Computed values

| compound | space group | theory | volume [Å³ per atom] | measured |
|---|---|---|---|---|
| Th3Zr3PdSb2 | P-62m | r2SCAN | 26 | - |
| sphalerite-type cadmium telluride | - | r2SCAN | 35 | volume = 34.01 Å³/atom (diffraction) |
| PdAs2H | Pmna | r2SCAN | 15 | - |
| VMnCo2 | Fm-3m | r2SCAN | 12 | - |
| LiLaTi2O6 | R3 | PBEsol | 11 | - |
| Zr2RhH | I4/mcm | r2SCAN | 15 | - |
| ZrTi2O6 | Imma | r2SCAN | 11 | - |
| LaIr5Pd2Ga9 | I4mm | r2SCAN | 16 | - |
| PuCr2B6 | Immm | r2SCAN | 9 | - |
| LiIn3Br6 | Fm-3m | r2SCAN+rVV10 | 29 | - |
| LiScTe2 | P-3m1 | r2SCAN+rVV10 | 26 | - |
| Fe2RuSi | F-43m | r2SCAN | 12 | - |
| FLiBe | Pnma | r2SCAN | 13 | Li2BeF4 (R-3): volume = 10.82 Å³/atom (diffraction) |
| RaPtO2 | Cmcm | r2SCAN | 21 | - |
| CaAlGe | P6_3mc | PBEsol | 22 | - |
| Sn5SiO4(PO4)2 | P21 | r2SCAN+rVV10 | 15 | - |
| germanium dioxide | P-31m | r2SCAN+rVV10 | 16 | GeO2 (P42/mnm): volume = 9.22 Å³/atom (diffraction) |
| YCo2B2C | I4/mmm | PBEsol | 10 | - |
| Pd2HgP2S2 | P21/c | r2SCAN+rVV10 | 21 | - |
| Ca2TiSnO6 | R3 | r2SCAN | 12 | - |
| Ba2InNbO6 | Fm-3m | PBEsol | 14 | - |
| KCuHfS3 | Cmcm | r2SCAN | 21 | - |
| Mg4RhPd3 | Im-3m | r2SCAN | 15 | - |
| CdGaAlTe4 | I-4 | r2SCAN+rVV10 | 32 | - |
| TiNbC | R3m | r2SCAN | 14 | - |
| NaLiIn5 | P4/mmm | r2SCAN | 24 | - |
| BaTeSe6 | R-3 | r2SCAN+rVV10 | 28 | - |
| Li2Si5O11 | C2 | r2SCAN | 14 | - |
| Hf3BN | R-3m | r2SCAN | 15 | - |
| CuBe2InTe4 | I-42m | r2SCAN | 26 | - |
| dipotassium diselenide | P6_3/mmc | r2SCAN+rVV10 | 33 | - |
| RbNa2HSe2 | I4mm | PBE | 27 | - |